First-principles data

crystal, space group, system, method, result, experimental value
TaTiBa2O6, "P4/mmm, tetragonal", +2% isotropic strain within the (001) plane, DFT (PBE), lattice parameter a 4.161 Å; c-axis lattice parameter 8.078 Å; density 7.118 g/cc; nearest-neighbor distance averaged over all atoms 2.201 Å; shortest Ta–neighbor distance in the first coordination shell 1.999 Å; longest Ta bond length in the first coordination shell 2.080 Å, -
W3TiC2N2, "P3m1, trigonal", -, DFT (PBEsol), lattice parameter a 2.882 Å; c-axis lattice parameter 11.22 Å; density 13.40 g/cc; nearest-neighbor distance averaged over all atoms 2.156 Å; shortest W–neighbor distance in the first coordination shell 2.131 Å; longest W bond length in the first coordination shell 2.210 Å, -
Pt3RuGeSi3, Pm, at 16 GPa, DFT (PBEsol), lattice parameter a 5.384 Å; unit-cell edge length b 3.443 Å; c-axis lattice parameter 5.977 Å; density 12.64 g/cc; nearest-neighbor distance averaged over all atoms 2.382 Å; average of the 10 shortest interatomic distances from the Ru site 2.577 Å, -
Ba6Y2Fe4O15, C2, -, PBE+U, lattice parameter a 18.51 Å; unit-cell edge length b 6.044 Å; c-axis lattice parameter 8.143 Å; conventional-cell β 91.10 degrees, -
Pb3C2Ge, "P3m1, trigonal", "ε_[0001] = +4.5%, uniaxial", DFT (PBEsol), lattice parameter a 3.849 Å; c-axis lattice parameter 10.56 Å; density 8.804 g/cc; nearest-neighbor distance averaged over all atoms 2.381 Å; shortest Ge–neighbor distance in the first coordination shell 2.698 Å; longest Ge bond length in the first coordination shell 2.897 Å, -
PbGe2Te3, Immm, -, r2SCAN meta-GGA, lattice parameter a 4.338 Å; unit-cell edge length b 6.190 Å; c-axis lattice parameter 13.16 Å; density 6.911 g/cc; nearest-neighbor distance averaged over all atoms 3.004 Å, -
KLaSn2O6, P4/mmm, -1% biaxial strain in the (110) plane, DFT (PBE), lattice parameter a 4.082 Å; c-axis lattice parameter 8.160 Å; density 6.246 g/cc; nearest-neighbor distance averaged over all atoms 2.191 Å; shortest La–neighbor distance in the first coordination shell 2.705 Å; longest La bond length in the first coordination shell 2.911 Å, -
RbV3O8, P21/m, -, PBE+U, lattice parameter a 5.131 Å; unit-cell edge length b 8.699 Å; c-axis lattice parameter 8.187 Å; conventional-cell β 98.90 degrees, "a = 4.973 Å (single crystal, 110 K, single-crystal X-ray diffraction, on the paper's own axes)"